DFT results

B3 AlAs, -1.5% (001) biaxial strain by GW (G0W0 from PBE) → theoretical band gap 1.9 eV [expt.: unstrained AlAs (F-43m): band gap 2.17 eV (300 K)]
AuF4K (I4/mcm) by HSE06@PBE → theoretical band gap 4.6 eV
γ-CMo, -0.75% uniaxial deformation along [11-20] by DFT-LDA → theoretical band gap 0.0 eV [expt.: unstrained CMo (NaCl type, Fm-3m): band gap 0 eV (a metal, no gap)]
half-Heusler FeSbV, at 2 GPa by r²SCAN → theoretical band gap 0.6 eV
Al2As2InN (I-4m2), -1% (001) biaxial strain by HSE → theoretical band gap 0.2 eV
As2CaMg2 (P-3m1), +1.5% biaxial strain parallel to (0001), zero out-of-plane strain by GGA-PBEsol → theoretical band gap 1.1 eV
antifluorite Li2Se, at 1.5 GPa by HSE06@PBE → theoretical band gap 3.8 eV
IrLaSi3 (I4mm) by PW91 → theoretical band gap 0.0 eV [expt.: band gap 0 eV (a metal, no gap)]
Mo3Ta (Cmmm) by GGA-PBE → theoretical band gap 0.0 eV
HfPtSi (F-43m) by PBE0@PBE → theoretical band gap 2.2 eV
2H-S2Sn by PBE+D3 → theoretical band gap 1.4 eV [expt.: band gap 2.25 eV (2H polytype, hexagonal layered, single crystal, 300 K, FTIR optical absorption)]
rock-salt BaS (Fm-3m), +1.5% biaxial strain in the (111) plane, other dimensions held by r²SCAN → theoretical band gap 2.6 eV [expt.: unstrained BaS (Fm-3m): band gap 4.0 eV]
cubic diamond (C), at 5 GPa by GW (G0W0 from PBE) → theoretical band gap 5.6 eV [expt.: C (diamond, Fd-3m) at ambient pressure: band gap 5.5 eV]
hexagonal diamond Si (P63/mmc) by HSE → theoretical band gap 1.0 eV [expt.: band gap 1.2 eV (4-layer polytype, optical transmission)]
T2-Al2C2Mg (P-3m1) by PBE0@PBE → theoretical band gap 3.1 eV
GeHfNi (F-43m), -3.6% biaxial strain parallel to (001), zero out-of-plane strain by LDA (VWN) → theoretical band gap 0.6 eV
rock-salt SSr (Fm-3m), at 3 GPa by HSE06@PBE → theoretical band gap 3.4 eV [expt.: SSr (Fm-3m) at ambient pressure: band gap 4.32 eV (an indirect gap, at an unstated temperature)]
delafossite CuO2Y (R-3m) by r²SCAN → theoretical band gap 3.0 eV [expt.: CuO2Y (phase not stated): optical gap 3.5 eV]
Se2Sn3Te (P-3m1), at the lattice parameters of Pb3Se2Te by DFT-LDA → theoretical band gap 0.0 eV
ScAg2Mg (Fm-3m), on the lattice of ScAg2Al by GGA-PBEsol → theoretical band gap 0.0 eV
full-Heusler Ni2SnTi by LDA (VWN)+SOC → theoretical band gap 0.0 eV [expt.: band gap 0 eV (Heusler, a metal, no gap)]
CuNb2Ru (P4/mmm) by revPBE → theoretical band gap 0.0 eV
Li2N2Zr (P-3m1), +0.8% (0001) biaxial strain by r²SCAN → theoretical band gap 2.2 eV
Ba2ClCuO2 (R-3m) by DFT-LDA → theoretical band gap 2.2 eV